Computed values

Q: What does DFT-PBEsol give for Cs2MnTe2 in Ibam, No. 72 (-4.5% uniaxial strain parallel to [010])?
A: The largest spin moment on one atom is 4.069 μB, the energy relative to the unstrained cell is 8.413 meV/atom and the uniaxial stress, positive in tension is -1.413 GPa.

Q: What does HSE03 give for cubic perovskite BaRuO3 in Pm-3m?
A: The largest spin moment on one atom is 1.583 μB.

Task: estimate the PBE+U result for In3V5O14 in P31m, No. 157.
Answer: largest spin moment on one atom 0.000 μB

Q: What does DFT (r2SCAN) give for Li3WCo4O8 in C2/m, No. 12?
A: The largest spin moment on one atom is 2.640 μB.

Q: What does rSCAN give for Hf2TiVO8 in P2/m, No. 10?
A: The largest spin moment on one atom is 1.020 μB.

Q: What does PBE+U give for K2MnAs2O7 in P-421m?
A: The largest spin moment on one atom is 4.600 μB.

Task: estimate the hybrid DFT (HSE06) result for Sr2VSnS6 in P-3m1, No. 164.
Answer: largest spin moment on one atom 1.073 μB

Q: What does DFT-PBE give for Fe2GaO4 in Imma, No. 74 (ε_biax = -1.2% in the (001) plane)?
A: The largest spin moment on one atom is 3.292 μB, the energy relative to the unstrained cell is 1.752 meV/atom and the mean in-plane stress, positive in tension is -2.235 GPa.

Q: What does rSCAN give for Li7Mn4CoO12 in C2, No. 5 (remark: not the ground state)?
A: The largest spin moment on one atom is 3.651 μB.

Q: What does DFT-PBEsol give for Fe2SSe in P21/m, No. 11 (-1% uniaxial strain parallel to [100])?
A: The largest spin moment on one atom is 2.649 μB.

Task: estimate the WC result for VO in R-3m.
Answer: largest spin moment on one atom 1.965 μB

Q: What does DFT (LDA) give for MnBr2 in C2/m, No. 12?
A: The largest spin moment on one atom is 4.690 μB.
As measured, MnBr2 (trigonal, P-3m1) has an ordered moment of 5 μB (for Mn, 1.35 K).

Q: What does PBEsol+U give for spinel CdCr2S4 in Fd-3m, No. 227?
A: The largest spin moment on one atom is 2.940 μB.
When CdCr2S4 (Fd-3m) is measured, the ordered moment is 3 μB (normal cubic spinel, single crystal, for Cr, 2 K, SQUID magnetometry).

Task: estimate the DFT (r2SCAN) result for GdO in R3m, No. 160.
Answer: largest spin moment on one atom 6.845 μB

Task: estimate the B3LYP result for CsMnCl3 in R3m, No. 160.
Answer: largest spin moment on one atom 4.482 μB

Q: What does PBE+U give for Mn2FeP2O8 in P21/c?
A: The largest spin moment on one atom is 4.650 μB.